crystal; space group; case; lab value; theory; remark; result
RaMgPH; P3m1; biaxially strained by -0.5% in the (0001) plane; -; rVV10+SOC; -; volume 22.9 Å³/atom
InScTi2Ag2; I4mm; -; -; LDA; -; net magnetic moment μ 0.00 μ_B/atom
CsMg2Hg2As3; Pmmm; -; -; PET-OMAD-S+D3(BJ) (machine-learned potential); -; K0 37 GPa
La3Zn2Si; P4/mmm; -; -; PBEsol; -; "density of electronic states g(E) within roughly 0.2 eV on either side of the Fermi level 0.950 states/eV per atom; polarization-averaged intraband plasma energy 3.920 eV; ab-plane unscreened plasma frequency 4.179 eV; c-axis Drude plasma frequency 3.341 eV; direction-averaged ρλ 13.54 10⁻¹⁶ Ω m²; basal-plane ρλ 11.55 10⁻¹⁶ Ω m²"
Ti2Ni2GeSi; P4mm; -; -; r2SCAN; doubtful; "phonon-induced electrical resistivity parallel to the basal plane at 300 K 36.78 micro-ohm cm; c-axis ρe-ph at 300 K 44.66 micro-ohm cm; λ 0.155; electronic mean free path at T = 300 K 8.767 nm"
YSn3Sb4; Pm-3m; -; -; PET-OMAD-S (machine-learned potential); -; volume 28.8 Å³/atom
LaYInCd; F-43m; -; -; r2SCAN; -; formation energy per atom -0.52 eV atom⁻¹
Al4B2N4AsP; Cm; -; -; PET-OMat-S (machine-learned potential); -; K0 164 GPa
ZrHf2SSe5; P3m1; at the lattice parameters of ZrPt2SSe5; -; HISS; -; calculated minimum vertical band gap 1.524 eV
YRhH6; R-3m; -; -; r2SCAN; -; conduction-band effective mass 0.54 mₑ
InBPSb; R3m; -0.5% strain applied along the [0001] axis; -; vdW-DF3-opt1; -; "energy relative to the unstrained structure 0.301 meV per atom; uniaxial stress (tension positive) -0.828 GPa"
Bi2O2Se; I4/mmm; -; volume = 18.49 Å³/atom (diffraction); PBEsol; -; volume 18.2 Å³/atom